Calculated properties

With GAM, we obtain for MgNi2O3 (magnesium nickel oxide) (#12) a total magnetic moment per atom of 0.67 Bohr magnetons per atom. Calculations on IrLaO6Sb (#149) with LAK yield a total magnetic moment per atom of 0.11 Bohr magnetons per atom. With mBEEF, we obtain for Cu2CrSe4 (copper chromium selenide) (#40) a total magnetic moment per atom of 0.14 Bohr magnetons per atom. With DFT (r2SCAN), we obtain for Ti2CoPd3Ge3 (Amm2) a total magnetic moment per atom of 0.28 Bohr magnetons per atom. With rev-vdW-DF2, we obtain for S5SnTeV2 (#156) ((0001)-plane biaxial strain: +1.5%, cell clamped out of plane) a total magnetic moment per atom of 0.15 Bohr magnetons per atom. With AM05, we obtain for CrPd6Zn (P4/mmm) (spins 120° spiral) a total magnetic moment per atom of 0.00 Bohr magnetons per atom. With DFT (PBEsol), we obtain for V6PdGa intermetallic (#200) a total magnetic moment per atom of 0.07 Bohr magnetons per atom. With r2SCAN+SOC, we obtain for CaCrO2 (calcium chromium oxide) (#123) (remark: not the ground state) a total magnetic moment per atom of 0.86 Bohr magnetons per atom. Calculations on Fe2Ni9Pb intermetallic (#123) with DFT (PBEsol) yield a total magnetic moment per atom of 0.85 Bohr magnetons per atom. With DFT (PBEsol), we obtain for RuCo2Ni intermetallic (#8) (biaxial ε∥ = +1.5%, (010) plane) a total magnetic moment per atom of 0.82 Bohr magnetons per atom. With DFT (r2SCAN), we obtain for ordered Co2Ge0.5Si0.5 (#123) (using the Pt4GeSi cell parameters) (remark: doubtful) a total magnetic moment per atom of 0.92 Bohr magnetons per atom. Calculations on nickel(II) selenite (#62) ((001)-plane biaxial strain: -4.5%, cell clamped out of plane) with DFT (PBEsol) (remark: not the ground state) yield a total magnetic moment per atom of 0.40 Bohr magnetons per atom. With DFT (PBEsol), we obtain for MnFe8Pd2Ni intermetallic (#25) (uniaxial strain ε = -1.2% along [001]) (remark: doubtful) a total magnetic moment per atom of 1.31 Bohr magnetons per atom. With DFT (r2SCAN), we obtain for Mn2Co3GaS8 (manganese cobalt gallium sulfide) (#166) (remark: not the ground state) a total magnetic moment per atom of 0.71 Bohr magnetons per atom. With DFT (LDA), we obtain for Fe2CoAlC (iron cobalt aluminum carbide) (#123) a total magnetic moment per atom of 0.10 Bohr magnetons per atom. With HSE12s, we obtain for VNi2Te6 (vanadium nickel telluride) (#12) (under an applied pressure of 1.5 GPa) a total magnetic moment per atom of 0.24 Bohr magnetons per atom. With DFT (r2SCAN), we obtain for YRu2Hg3 (P6/mmm) a total magnetic moment per atom of 0.36 Bohr magnetons per atom. Calculations on zircon-type gadolinium orthovanadate (uniaxial strain ε = -0.8% along [001]) with hybrid DFT (HSE06) yield a total magnetic moment per atom of 1.17 Bohr magnetons per atom. With DFT (PBEsol), we obtain for Fe2Co5Zn intermetallic (#139) a total magnetic moment per atom of 1.65 Bohr magnetons per atom. With DFT (PBEsol), we obtain for FePdNi6 (P-6m2) a total magnetic moment per atom of 0.88 Bohr magnetons per atom. Calculations on PuRhIn intermetallic (#189) with DFT (PBEsol) (remark: not the ground state) yield a total magnetic moment per atom of 1.74 Bohr magnetons per atom. Calculations on Mn4Fe2GaSn intermetallic (#47) with DFT (LDA) yield a total magnetic moment per atom of 1.40 Bohr magnetons per atom. With rev-vdW-DF2, we obtain for SSe5V3 (#8) (using the Mo3SSe5 cell parameters) a total magnetic moment per atom of 0.29 Bohr magnetons per atom. Experiment gives Fe0.5Ni0.5 (alloy, Fm-3m) a saturation moment per atom of 1.69 μB (experimental value quoted from Swartzendruber et al.). With DFT (PBEsol), we obtain for NiFe intermetallic (#131) (initial symmetry P42/mmc) a total magnetic moment per atom of 1.60 Bohr magnetons per atom.